First-principles data

In experiments on TlGaTe2 (I4/mcm), the band gap is 1.2 eV (indirect). Calculations on TlGaTe2 (I4/mcm) with RPBE yield a computed band gap of 0.8 eV.
When CdCl2 (R-3m) is measured, the band gap is 6.4 eV (single crystal, near-normal-incidence reflectance). Calculations on CdCl2 (R-3m) (based on the r²SCAN-rVV10 crystal structure) with QSGW with the vertex yield a computed band gap of 6.2 eV.
Measurements on HgCr2S4 (Fd-3m) find an optical gap of 1.4 eV (optical absorption edge). With G0W0 from HSE06, we obtain for HgCr2S4 (Fd-3m) (on the r2SCAN structure) a computed band gap of 1.4 eV.
In the lab, CaTaO2N (Pnma) shows an optical gap of 2.4 eV (powder, diffuse reflectance onset). With HSE06 with spin-orbit coupling, we obtain for CaTaO2N (Pmc21) (at the r²SCAN equilibrium geometry) a computed band gap of 2.6 eV.
Measurements on CoP3 (Im-3) find a band gap of 0.43 eV (skutterudite, 298 K). With optB86b-vdW, we obtain for CoP3 skutterudite a computed band gap of 0.0 eV.
Measurements on CsDyCdSe3 (Cmcm) find a band gap of 2.51 eV (single crystal, (001) face). Calculations on CsDyCdSe3 (Cmcm) (based on the r²SCAN-rVV10 crystal structure) with r2SCANh (remark: 4f levels left out) yield a computed band gap of 3.2 eV.
Experimentally, Cd12Ge17B8O58 (phase not stated) has a band gap of 4.27 eV (powder). Calculations on Cd12Ge17B8O58 (P-4) with r2SCANh yield a computed band gap of 3.6 eV.
As measured, AlVTe2O8 (P21/c) has a band gap of 2.9 eV (UV-vis diffuse reflectance). Calculations on AlVTe2O8 (P21/c) with r2SCAN+rVV10 yield a computed band gap of 2.9 eV.
When Bi2Mo3O12 (P21/c) is measured, the band gap is 2.88 eV. With LAK, we obtain for Bi2Mo3O12 (P21/c) (remark: it relaxed far from the starting structure) a computed band gap of 3.3 eV.
As measured, Bi3O4Cl (C2/c) has an optical gap of 2.79 eV (at an unstated temperature, on a powder). Calculations on Bi3O4Cl (C2/c) (on the r2SCAN structure) with HLE17 yield a computed band gap of 3.3 eV.
Experiment gives Th3N4 (R-3m) a band gap of 1.7 eV. With B3LYP, we obtain for Th3N4 (R-3m) a computed band gap of 3.0 eV.
With DFT-PBEsol, we obtain for alunite (KAl3(SO4)2(OH)6) a computed band gap of 5.6 eV.